Calculated properties

According to DD-r2SCANH, Hf3GeO8 (Immm) has a theoretical E<sub>g</sub> (direct) of 4.971 eV. According to PBEsol+DMFT, CaCoSn (P4/nmm) has a largest persistent d-electron local moment in the paramagnet of 0.663 μB, a highest instantaneous on-site magnetic moment of the d electrons of 1.512 μB and an effective mass enhancement of 2.129. At the HSE06 level, AlWSe<sub>4</sub> (C2/m, no. 12) (remark: without LO-TO splitting) shows a maximum zone-center phonon frequency (no LO-TO splitting) of 340 cm⁻¹. According to vdW-DF3-opt2, LaMgNO (Pmc2<sub>1</sub>, no. 26) has a theoretical band gap of 0.90 eV. According to PBEsol, CuIrZr<sub>4</sub> (Cmmm, no. 65) has a lowest ω<sub>opt</sub>(Γ) (< 0 if imaginary) of 61.14 cm⁻¹. According to MS0, Al<sub>7</sub>P<sub>5</sub>Sb<sub>2</sub> (R3m, no. 160) has a hole eff. mass (directional harmonic avg.) of 0.311 m_0. At the optB88-vdW level, ZrSi<sub>4</sub>C<sub>5</sub> (P3m1, no. 156) shows a volume of 11.6 A^3/atom. At the r2SCAN+D3(BJ) level, 2H-tungsten(IV) selenide (uniaxially strained by +1% along [11-20], zero transverse strain) shows a theoretical band gap of 1.10 eV. In the lab, unstrained WSe2 (2H, P63/mmc) shows a band gap of 1.2 eV. At the r2SCAN+D3(BJ)-ATM level, Ga<sub>4</sub>BP<sub>5</sub> (R3m, no. 160) shows a volume of 18.4 A^3/atom. At the rSCAN level, ordered MgS<sub>0.5</sub>Se<sub>0.5</sub> (P-4m2, no. 115) shows a volume of 24.3 A^3/atom. At the HSE12s level, ordered Na<sub>0.5</sub>K<sub>0.5</sub>Cl (R-3m, no. 166) shows a theoretical band gap of 6.49 eV. At the HSE12 level, Rh<sub>5</sub>V<sub>3</sub> (Amm2, no. 38) shows a volume of 13.1 A^3/atom. According to MACE-MPA-0 (machine-learned potential), Au<sub>3</sub>AsSe<sub>4</sub> (I-42m, no. 121) has a ΔH<sub>f</sub> of 0.04 eV/atom. According to PBEsol, InGaB2N4 (I-42m) has an electron effective mass of 0.28 m_0. At the r2SCAN level, ThAg<sub>2</sub>K<sub>2</sub>S<sub>4</sub> (C2/m, no. 12) (remark: doubtful) shows a hole eff. mass (directional harmonic avg.) of 0.909 m_0. At the MS-B86bl level, AgNiSn (P4/nmm) (remark: doubtful: it includes the strain energy of another functional's geometry) shows a ΔH<sub>f</sub> of -0.04 eV/atom. At the PBEsol+SOC level, CaSrSb2As2 (Pm) (on the lattice of BaSrSb2As2) (remark: doubtful) shows a DOS within ~0.2 eV of E<sub>F</sub> of 0.275 states/eV per atom. According to rev-vdW-DF2, WAlS4 (C2/m) has a ΔH<sub>f</sub> of -0.86 eV/atom. At the DD-RSH-CAM level, rhombohedral K4ZnP2 (R-3m, #166) shows a theoretical E<sub>g</sub> (direct) of 2.315 eV. According to HSE06, SnPbMg<sub>2</sub>Se<sub>4</sub> (Pmm2, no. 25) has a theoretical E<sub>g</sub> (direct) of 1.459 eV. At the PET-OMat-S (machine-learned potential) level, ordered Mg<sub>0.2</sub>Zn<sub>0.8</sub>Te (I-4, no. 82) shows a volume of 30.5 A^3/atom. According to LDA, ordered ZnSe<sub>0.5</sub>Te<sub>0.5</sub> (P-4m2, no. 115) (uniaxially strained by +1% along [001]) has a theoretical band gap of 0.93 eV. As measured, unstrained ZnSe0.5Te0.5 (alloy, F-43m) has a band gap of 2.12 eV. At the PBEsol level, InGa3Al3P7 (R3m) shows a lowest ω<sub>opt</sub>(Γ) (< 0 if imaginary) of 41.74 cm⁻¹. At the PBEsol level, ordered Cs<sub>0.25</sub>Rb<sub>0.75</sub>NaSe<sub>0.5</sub>Te<sub>0.5</sub> (I4mm, no. 107) shows an electron effective mass of 0.22 m_0. According to MACE-MPA-0+D3(BJ) (machine-learned potential), AuAg<sub>3</sub>Cs<sub>6</sub>I<sub>2</sub> (I4mm, no. 107) has a bulk modulus of 11 GPa. At the r2SCAN+D3(BJ) level, GaPSiS (P3m1, no. 156) shows an electron effective mass of 0.45 m_0. According to r2SCAN, Ag<sub>2</sub>CaSiSTe<sub>3</sub> (Cm, no. 8) has a volume of 29.4 A^3/atom. According to r2SCAN, indium orthoarsenate (C222<sub>1</sub>, no. 20) has a highest Γ-point phonon frequency of the simulation cell of 895.1 cm⁻¹. At the PBEsol level, Sb<sub>6</sub>GaP<sub>3</sub>As<sub>4</sub> (R3m, no. 160) (cell parameters taken from In<sub>6</sub>GaP<sub>3</sub>As<sub>4</sub>) shows a lowest ω<sub>opt</sub>(Γ) (< 0 if imaginary) of -34.54 cm⁻¹. At the r2SCAN level, Ca<sub>4</sub>Sr<sub>2</sub>TeSe<sub>4</sub>S (C2, no. 5) shows a hole eff. mass (directional harmonic avg.) of 0.486 m_0, a highest Γ-point phonon frequency of the simulation cell of 229.4 cm⁻¹ and a ΔE<sub>mix</sub> vs. C2 Sr<sub>2</sub>Ca<sub>4</sub>TeSe<sub>5</sub> and C2 Sr<sub>2</sub>Ca<sub>4</sub>TeS<sub>5</sub> of 1.949 meV atom⁻¹. At the evGW0@r2SCAN level, Al<sub>2</sub>BP<sub>3</sub> (P3m1, no. 156) (uniaxially strained by +1% along [0001]) shows a theoretical band gap of 1.93 eV. At the MACE-MPA-0 (machine-learned potential) level, Al<sub>3</sub>Cd<sub>3</sub>Sb<sub>3</sub>S<sub>2</sub>O (Cm, no. 8) shows an isotropic shear modulus μ (Hill approximation) of 16.09 GPa, a Hill Young's modulus E<sub>H</sub> of 43.54 GPa, a highest Γ-point phonon frequency of the simulation cell of 620.3 cm⁻¹, a ΔE<sub>mix</sub> vs. R3m CdAlSbS and R3m CdAlSbO of 5.062 meV atom⁻¹, a Poisson's ratio from the Hill-averaged bulk and shear moduli of 0.353 and a polycrystalline longitudinal sound velocity of 3.923 km s⁻¹.